Calculated properties

| crystal | symmetry | system | method | remark | result | experimental value |
|---|---|---|---|---|---|---|
| PdAgN2 | R-3m | on the lattice of PdAgO2 | DFT (PBEsol) | - | density of states within about 0.2 eV of the Fermi level 0.936 states/eV per atom; mean Fermi velocity 2.374 10⁵ m/s; Drude plasma energy (mean over directions) 3.617 eV; Drude plasma energy (in the basal plane) 3.705 eV; Drude plasma energy (along c) 3.436 eV; resistivity times mean free path, ρλ (mean over directions) 9.978 10⁻¹⁶ Ω m² | - |
| InZrCu4 | F-43m, #216 | - | HISS | - | density of states within about 0.2 eV of the Fermi level 0.471 states/eV per atom | - |
| Mg4Cu3AgAl4 | P2/m, #10 | - | DFT (PBEsol) | - | bulk modulus 87 GPa | - |
| TiPdSi | Pnma, #62 | - | DFT (PBEsol) | - | computed band gap 0.00 eV | - |
| RuGe2 | C2/m, #12 | ε_[100] = +1%, uniaxial | PET-MAD-S 1.6 (machine-learned potential) | without LO-TO splitting | highest zone-center phonon frequency 308 cm⁻¹ | - |
| Au3Cu | I4/mmm | - | PET-MAD-S 1.6 (machine-learned potential) | - | formation energy -0.01 eV per atom | Au3Cu (phase not stated): formation enthalpy -16.1 kJ/mol (298 K) |
| Nb2Mo3Al | R-3m, #166 | - | DFT (PBEsol) | - | Poisson's ratio (Hill average) 0.320; longitudinal speed of sound in a polycrystal 6.263 km/s; transverse speed of sound in a polycrystal 3.226 km/s; elastic Debye temperature 423.7 K | - |
| LiVCoAl | F-43m, #216 | +2.4% equibiaxial strain in (001) | DFT (PBEsol) | without LO-TO splitting | highest zone-center phonon frequency 516 cm⁻¹ | - |
| cubic Hf3N4 | I-43d | - | DFT (PBEsol) | - | birefringence (extraordinary less ordinary index) 0.000 | - |
| BeZnCd4Se6 | Cm | - | MS0 | - | volume 25.5 Å³ per atom | - |
| Zr3Pt2 | P-3m1 | - | DFT-LDA | - | density of states within about 0.2 eV of the Fermi level 1.051 states/eV per atom | - |
| zinc-blende InN | - | at 2.5 GPa | GFN1-xTB (tight binding) | - | volume 16.9 Å³ per atom | InN (P63mc) at ambient pressure: volume 15.39 Å³/atom (diffraction) |
| HgCN2 | P21/c, #14 | - | rVV10 | without LO-TO splitting | highest zone-center phonon frequency 2026 cm⁻¹ | - |
| Pt3Ni2In | P4/mmm, #123 | - | PET-OMat-S (machine-learned potential) | - | volume 14.8 Å³ per atom | - |
| CaSnTe2 | P4/mmm, #123 | - | revTPSS | - | hole mass (harmonic mean over directions) 0.052 m_e | - |
| Os2AlInO8 | P-1, #2 | - | DFT (PBEsol) | - | formation energy -1.54 eV per atom | - |
| ordered In0.6Al0.4P | I-4m2, #119 | - | TASK | - | mean electron effective mass 0.28 electron masses | - |
| TiNbWAl | P4mm, #99 | - | revTPSS | - | volume 16.3 Å³ per atom | - |
| InNbO4 | P21212, #18 | - | r2SCAN meta-GGA | without LO-TO splitting | highest zone-center phonon frequency 804 cm⁻¹ | InNbO4 (P2/c): highest zone-centre phonon 817 cm⁻¹ (powder, Raman spectroscopy) |
| Zr4NiSi | I422, #97 | - | WC | doubtful: it includes the strain energy of another functional's geometry | formation energy -0.55 eV per atom | - |
| K3SbSe3 | R3m | - | MS2 | - | formation energy -0.98 eV per atom | - |
| WMoSn | I4/mmm | - | SevenNet-0 (machine-learned potential) | doubtful: it relaxed to a cell whose proportions differ from the given one's by over 8% | volume 20.0 Å³ per atom | - |
| AlB3P2As2 | P3m1, #156 | +2% equibiaxial strain in (0001), other strain components zero | DFT-LDA | - | density of states within about 0.2 eV of the Fermi level 0.131 states/eV per atom; energy relative to the unstrained cell 8.592 meV/atom; mean in-plane stress, positive in tension 5.157 GPa | - |
| InGa2AsSb2 | Cm, #8 | - | r2SCAN meta-GGA | without LO-TO splitting | highest zone-center phonon frequency 246 cm⁻¹ | - |